DFT results

* SrNiS3 (P63/mmc): r2SCAN meta-GGA enthalpy of formation -1.03 eV/atom
* PtCu3 (Pm-3m): DFT (PBEsol) enthalpy of formation -0.13 eV/atom [experiment: formation enthalpy = -43.19 kJ/mol, or -0.1119 eV/atom (powder, direct synthesis calorimetry)]